Sb2Se3, sheet by GGA-PBEsol => calculated E_g^dir 0.841 eV
ordered Ga0.5Al0.5As (No. 8), ordered Cm structure by GGA-PBE => ρ 4.304 g/cm³, mean NN distance 2.484 Å, lattice constant a 13.35 Å, lattice constant b 8.112 Å, lattice parameter c 9.691 Å, lattice angle β of the conventional cell 133.5 °
ordered Ga0.5Al1.5O3 (No. 148), R-3 configuration, 50% heteroatomic pairs by MACE-MPA-0 (machine-learned potential) => V/N 9.0 Å3/atom
Mo1 O2 Se1 (No. 123), pressure: 5 GPa by PET-OMat-S (machine-learned potential) => V/N 17.6 Å3/atom
24R-SiC (No. 160), (0001) biaxial strain, ε = -1% by GFN1-xTB (tight binding) => m_e* 0.58 m₀; vs measured: unstrained SiC (phase not stated): electron mass = 0.6 m_e
wurtzite MgTe (P63mc) by HSE06@PBE => calculated bandgap energy 3.13 eV; vs measured: band gap = 3.49 eV (β, wurtzite, direct)
β-SiBr4, (100) biaxial strain, ε = +1.5% by rev-vdW-DF2 => V/N 33.4 Å3/atom; vs measured: unstrained SiBr4 (P21/c): volume = 33.91 Å³/atom (147 K, diffraction)
Ag2 C1 O3 (No. 11) by PET-OMAD-S+D3(BJ) (machine-learned potential) => lowest zone-center optical phonon frequency (negative if imaginary) 16.80 cm-1
ordered InP0.5As0.5 (No. 115), under uniaxial strain of +4.5% in the [001] direction by GGA-PBEsol => mean transverse normal strain -1.478 %
Au1 C2 Cs1 N2 (No. 148) by GGA-PBE => formation energy per atom -0.16 eV per atom
Bi2 Ge1 Se2 Te2, two-dimensional structure by GGA-PBE (remark: doubtful) => valence band maximum below the vacuum level 5.21 eV
Cd1 S1 Se1 Zn1 (No. 156), under uniaxial strain of +3.6% in the [0001] direction by GGA-PBEsol => mean transverse normal strain -1.076 %
AgNiCu2 (P4mm), on the lattice of CoNiCu2 by MS2 (remark: doubtful) => DOS within ~0.2 eV of E_F 0.421 states/eV per atom
galena (PbS) (Fm-3m), at 2 GPa by GGA-PBE => directionally averaged hole effective mass (harmonic mean) 0.117 m₀; vs measured: PbS (Fm-3m) at ambient pressure: hole mass = 0.1 m_e (approximate)
Ba1 Mg1 S2 (No. 166) by GGA-PBE => lowest zone-center optical phonon frequency (negative if imaginary) 102.3 cm-1, average high-frequency dielectric constant 5.589, n_avg (long-wavelength limit, mean over directions) 2.364, n_e − n_o 0.057
Mo2Ir (Fm-3m), at 3 GPa by GGA-PBEsol => DOS within ~0.2 eV of E_F 0.956 states/eV per atom, average band velocity magnitude at E_F 3.872 10⁵ m/s